Computed values

crystal & symmetry & case & functional & volume [Å³ per atom] & experiment \\
\hline
Fe5Mn3Pt2 & R-3m & - & PET-OMat-S (machine-learned potential) & 12.2 & - \\
CSi & P-6m2 & -1% [1-100] uniaxial strain & rev-vdW-DF2 & 13.7 & unstrained CSi (R3m): volume 10.36 Å³/atom (diffraction) \\
Nb3Mo3RhAl & Pmm2 & - & PET-OMat-S (machine-learned potential) & 16.4 & - \\
As4InLiSn2 & I-4 & at a pressure of 3 GPa & MACE-MPA-0 (machine-learned potential) & 26.5 & - \\
L12 TiPt3 & Pm-3m & - & MACE-MPA-0 (machine-learned potential) & 15.3 & volume 14.80 Å³/atom (diffraction) \\
CdO3Zn2 & Imm2 & +0.75% (100) biaxial strain & DFT-PBE & 13.9 & - \\
ordered Ga0.5Al0.5As0.5Sb0.5 & P3m1 & -1% (0001) biaxial strain & MACE-MPA-0+D3(BJ) (machine-learned potential) & 25.2 & - \\
NbIrGe & Pnma & +0.75% biaxial strain in the (001) plane & DFT-PBE & 16.0 & unstrained NbIrGe (Pnma): volume 15.52 Å³/atom (diffraction) \\
BiNbO6Pb2 & P4/mmm & - & DFT-PBE & 15.5 & - \\
ordered Sn0.5Si0.25Ge0.25O2 & P1 & - & PET-MAD-S 1.6 (machine-learned potential) & 17.9 & - \\
SrLaGaO4 & I4mm & +1.5% biaxial strain in the (110) plane & DFT-PBEsol & 13.4 & - \\
Cs3AlF6 & Fm-3m & - & DFT (r2SCAN) & 19.9 & volume 20.26 Å³/atom (diffraction) \\